crystal; space group; case; method; average volume per atom [Å³ per atom]; observed
Mo3TaW2; No. 99; -; r²SCAN; 16.1; -
C2GeSi4Sn5; No. 8; -2% (001) biaxial strain; HSE06; 20.9; -
AgAlInLa; No. 216; -; PET-OMAD-S (machine-learned potential); 22.7; -
Cu2LaNi3; No. 191; -2.4% (0001) biaxial strain; r²SCAN; 14.0; -
Au2BaCu3; No. 191; -; r²SCAN+SOC; 19.0; -
Ag3In3TiZn3Zr2; No. 35; -; PBEsol; 17.8; -
In2Te5; I4/m; -; r²SCAN; 36.1; In2Te5 (C2/c): volume 35.19 Å³/atom (diffraction)
AlBa2O6Sb; No. 225; -; PBEsol; 12.5; -
NaCl-type barium polonide; -; -; r²SCAN; 46.8; -
AsP3Ta2; No. 1; -; LDA; 15.8; -
CoAg2Cu; P4/mmm; -; PBEsol; 13.9; -
CdP3SbSi2Zn; No. 1; -; HSE06; 22.1; -
B6Cr3Mo2W; No. 5; -; HISS; 9.1; -
SrCu5; F-43m; -; r²SCAN; 15.3; SrCu5 (P6/mmm): volume 16.21 Å³/atom (diffraction)
BaMg3O4; No. 65; -; MACE-MPA-0 (machine-learned potential); 12.8; -
Br2HIRb4; No. 10; -; PBEsol; 40.0; -
indium(II) telluride; No. 12; -; rVV10; 37.4; InTe (Fm-3m): volume 29.22 Å³/atom (diffraction)
Ga2BP3; P3m1; +1.2% uniaxial strain along [0001]; PET-OMat-S (machine-learned potential); 17.8; -
BaSrPd4Sn4; P-1; -; r²SCAN; 24.6; -
Pd4InGaAl4; C2/m; -; HSE12s; 16.7; -
Ir7Ti; No. 225; -; optB86b-vdW; 14.4; -
lead monotelluride; No. 194; -; PBEsol; 33.9; PbTe (Fm-3m): volume 33.36 Å³/atom (120 K, diffraction)
AgAs2Ba2Cu; No. 187; -; r²SCAN+SOC; 26.6; -
CsF4Ga; No. 123; -; HSE06; 16.6; -